Calculated properties

Crystal  Symmetry  System  Functional  Remark  Result  measured
orthorhombic Hf3 N1 Sn1  Cmcm  -  r2SCAN meta-GGA  -  ΔHf -1.0 eV atom⁻¹  -
rhombohedral Mg1 Ni8 O16 Zn7  R-3m  -  r2SCAN+U  -  magnetic moment 0.0 Bohr magnetons per atom  -
triclinic O41 Sr7 Te12 V4  P-1  Ga_Te defect  the study of a defect (r2SCAN, against HSE06's band edges)  -  defect formation energy at mid-gap under the most favorable growth conditions 1.35 eV  -
orthorhombic barium chlorate  Fdd2  -  HSE06 hybrid DFT  -  ΔHf -0.8 eV atom⁻¹  Ba(ClO3)2 (phase not stated): formation enthalpy -176.6 kcal/mol (291 K)
Pb16Ti15WO48  Fm-3m  -  r2SCANh  with spin-orbit coupling  decomposition energy (negative if stable) 55 meV atom⁻¹  -
tetragonal Ag1 Pd1 Th4(211)  I422  -  the study of adsorption in BEEF-vdW (on RPBE's structures)  -  BEEF-vdW error estimate for E_ads(O) 0.38 eV; BEEF-vdW ensemble standard deviation of the OOH adsorption energy 0.32 eV; BEEF-vdW ensemble uncertainty in the adsorption energy difference between O and OOH 0.23 eV  -
B2 ruthenium monosilicide  -  -  r2SCAN meta-GGA  -  magnetic moment 0.0 Bohr magnetons per atom  -
trigonal As1 Hg1  P-3m1  -  r2SCAN+D4  -  shear modulus 12 GPa; Young's modulus of elasticity 30 GPa  -
Sc4ZnAl3  R-3m  -  r2SCAN meta-GGA  -  volume 19 Å^3/atom  -
orthorhombic O4 Sr1 Tm2  Pnma  -  r2SCAN+rVV10  -  volume 14 Å^3/atom  volume 14.26 Å³/atom (diffraction)
Zr2FeGa8  P4/mmm  -  r2SCAN meta-GGA  -  volume 16 Å^3/atom  -
monoclinic Lu1 O40 Sc15 Sr16  Cm  -  r2SCAN meta-GGA  -  ΔHf -3.4 eV atom⁻¹  -
tetragonal Pt1 Rh1 Sn2 Sr1(101)  P4/nmm  -  r2SCAN meta-GGA  -  surface energy 1.1 J/m2  -
La2Cu5Ga3  Pm  (001) surface  r2SCAN meta-GGA  -  surface energy 1.1 J/m2  -
orthorhombic Fe4 Tc1(115)  Fmmm  -  r2SCAN meta-GGA  -  surface energy 2.5 J/m2  -
γ-nickel orthosilicate(310)  -  -  r2SCAN+U  -  surface energy 1.9 J/m2  -
orthorhombic Pt5 Zn6(123)  Immm  -  r2SCAN meta-GGA  -  surface energy 1.4 J/m2  -
Zn2Sn2As3N  C2  -  HSE06 hybrid DFT  -  computed direct band gap 0.28 eV  -
rhombohedral Ba4 Hf1 O6  R-3c  -  r2SCAN meta-GGA  -  volume 18 Å^3/atom  -
Fe3Pt13  Amm2  (013) surface  r2SCAN meta-GGA  -  surface energy 1.8 J/m2  -
trigonal Ga1 Si1 Te1  P-3m1  -  r2SCAN meta-GGA  -  theoretical density 4.23 g/cc; decomposition energy (negative if stable) 34 meV atom⁻¹; crystal binding energy relative to isolated atoms 3.52 eV atom⁻¹  -
orthorhombic As1 S6 Sb3  Pmc21  start: r²SCAN  GW (G0W0 from r2SCAN)  -  computed energy gap 1.5 eV  -
In3Se2S2  C2/m  -  r2SCAN meta-GGA  -  computed direct band gap 1.48 eV  -
tetragonal Ga4 Ge1 S1 Sb2(112)  I-42m  -  r2SCAN+rVV10  may be polar  surface energy 0.7 J/m2  -
Sc6IrTe2  P-62m  -  r2SCAN meta-GGA  -  A({0001})/A_total from the Wulff construction 3.3 %  -
YAP (yttrium orthoaluminate)  -  -  HSE06 hybrid DFT  -  computed direct band gap 7.35 eV; computed electronic band gap Eg with SOC included 7.33 eV  -
orthorhombic Al1 Ru2 Y2(001)  Immm  -  the study of adsorption in HSE06 (starting from r2SCAN's structures)  -  HSE06-calculated hydrogen adsorption energy ΔE_H -0.671 eV  -
orthorhombic As1 Rb1  P212121  -  r2SCAN meta-GGA  -  magnetic moment 0.0 Bohr magnetons per atom  -
hexagonal B1 Ge3 V5  P63/mcm  -  r2SCAN meta-GGA  -  compression modulus 138 GPa  -
orthorhombic In4 P1 Sb3  Pmm2  -  HSE06+D3  -  computed energy gap 0.5 eV  -
BaZn2O3  Cmc21  -  HSE06 hybrid DFT  -  computed direct band gap 3.54 eV; computed electronic band gap Eg with SOC included 3.54 eV; theoretical density 5.81 g/cc; decomposition energy (negative if stable) 9 meV atom⁻¹  -
monoclinic Fe1 Nb1 Te3  P21/m  -  r2SCAN+rVV10  -  maximum local moment m_max 2.85 μ_B; saturation magnetic polarisation Js 0.00 T; energy advantage of parallel spin alignment over the best alternative arrangement -82 meV per magnetic atom  -